DFT results

r²SCAN+U+rVV10 predicts that Co3MnO8 (cobalt manganese oxide) (space group R-3m) has a largest local spin moment inside an integration sphere of 2.64 Bohr magnetons.
r2SCAN gives calcium copper titanium oxide (space group Im-3) a largest local spin moment inside an integration sphere of 0.64 Bohr magnetons. Experiment gives CaCu3Ti4O12 (Im-3) an ordered moment of 0.796 μB (for Cu, at 2 K, by neutron diffraction, on a single crystal).
r²SCAN+U gives Ba4Mn2O7 (barium manganese oxide) (space group Cmce) a largest local spin moment inside an integration sphere of 3.23 Bohr magnetons and an E(best non-AM order) − E(best AM order) of -86 meV per magnetic atom.
r²SCAN+U gives CoBa2SbO6 (space group I4/mmm) a largest local spin moment inside an integration sphere of 2.94 Bohr magnetons.
r2SCAN predicts that Sc9HfAl2 intermetallic (space group P4/mmm) has a largest local spin moment inside an integration sphere of 0.50 Bohr magnetons.
r2SCAN predicts that TiFe6P4 (titanium iron phosphide) (space group P-6m2) has a largest local spin moment inside an integration sphere of 2.12 Bohr magnetons.
r2SCAN gives AuCu3-type Pd3Pu (space group Pm-3m) a largest local spin moment inside an integration sphere of 4.62 Bohr magnetons. Experimentally, Pd3Pu (Pm-3m) has an ordered moment of 0.8 μB (for Pu).
r2SCAN predicts that Fe2ZrAl (space group Fm-3m) has a largest local spin moment inside an integration sphere of 2.34 Bohr magnetons.
r2SCAN gives 9R-barium iridium trioxide (space group R-3m) a largest local spin moment inside an integration sphere of 0.26 Bohr magnetons.
r2SCAN gives NiPd2Au (space group P4/mmm) a largest local spin moment inside an integration sphere of 1.02 Bohr magnetons.
r²SCAN+U predicts that FeZr2F11 (space group Ibam) has a largest local spin moment inside an integration sphere of 4.07 Bohr magnetons.
r²SCAN+U predicts that MnCrGeO6 (space group P42nm) has a largest local spin moment inside an integration sphere of 2.59 Bohr magnetons and an E(best non-AM order) − E(best AM order) of -24 meV per magnetic atom.
r²SCAN+U gives α-Cr2SrO4 a largest local spin moment inside an integration sphere of 2.41 Bohr magnetons, a splitting between spin-up and spin-down bands averaged over the top 1 eV of filled states of 0.010 eV and an average spin splitting within 1 eV above the conduction band minimum of 0.012 eV.
r2SCAN predicts that Gd4Zr3O12 (gadolinium zirconium oxide) (space group P-1) has a largest local spin moment inside an integration sphere of 6.84 Bohr magnetons.
r²SCAN+rVV10 predicts that PdTlI2Br6 (space group P1) has a largest local spin moment inside an integration sphere of 0.38 Bohr magnetons.
r2SCAN gives MnPt4 intermetallic (space group I4/m) a largest local spin moment inside an integration sphere of 4.07 Bohr magnetons.
r²SCAN+U predicts that K2NpW3O12 (space group R-3m) has a largest local spin moment inside an integration sphere of 2.58 Bohr magnetons.
r²SCAN+U gives Na4VO4 (sodium vanadium oxide) (space group P-1) a largest local spin moment inside an integration sphere of 0.71 Bohr magnetons.
r²SCAN+U predicts that Ni6OF11 (space group Cm) has a largest local spin moment inside an integration sphere of 1.79 Bohr magnetons.
r²SCAN+U predicts that Cu2AuF6 (space group C2/c) has a largest local spin moment inside an integration sphere of 0.75 Bohr magnetons and an E(best non-AM order) − E(best AM order) of -26 meV per magnetic atom.
r2SCAN predicts that Mn3Pt intermetallic (space group P-4m2) has a largest local spin moment inside an integration sphere of 3.86 Bohr magnetons. Measurements on Mn3Pt (Cu3Au type, Pm-3m) find an ordered moment of 3 μB (for Mn, 77 K, atomically ordered).
r2SCAN predicts that PdGeF6 (space group R-3) has a largest local spin moment inside an integration sphere of 1.47 Bohr magnetons.
r2SCAN gives Mn2Rh intermetallic (space group Cmcm) a largest local spin moment inside an integration sphere of 3.78 Bohr magnetons.
r²SCAN+U gives CoSnS2O8 (space group P-1) a largest local spin moment inside an integration sphere of 2.62 Bohr magnetons.
r²SCAN+U predicts that Mg3Fe2O5 (magnesium iron oxide) (space group P-1) has a largest local spin moment inside an integration sphere of 3.43 Bohr magnetons.
r2SCAN predicts that LiAuCm4O8 (space group Cmmm) has a largest local spin moment inside an integration sphere of 6.37 Bohr magnetons.
r2SCAN predicts that CoRhIr4 intermetallic (space group Pmmn) has a largest local spin moment inside an integration sphere of 1.94 Bohr magnetons.
r2SCAN predicts that Y2FeCoGe2C (space group Cm) has a largest local spin moment inside an integration sphere of 1.62 Bohr magnetons.
r2SCAN gives Sr2AmO4 (strontium americium oxide) (space group Pbam) a largest local spin moment inside an integration sphere of 4.55 Bohr magnetons and an E(best non-AM order) − E(best AM order) of -9.4 meV per magnetic atom.
r²SCAN+rVV10 predicts that Cs3Pb2NpTe6 (cesium lead neptunium telluride) (space group C2/m) has a largest local spin moment inside an integration sphere of 3.17 Bohr magnetons.
r2SCAN predicts that monoclinic WGd2O6 has a largest local spin moment inside an integration sphere of 6.85 Bohr magnetons and an E(best non-AM order) − E(best AM order) of -0.3 meV per magnetic atom.
r2SCAN gives NbV2Sb (niobium vanadium antimonide) (space group P42/mmc) a largest local spin moment inside an integration sphere of 0.68 Bohr magnetons.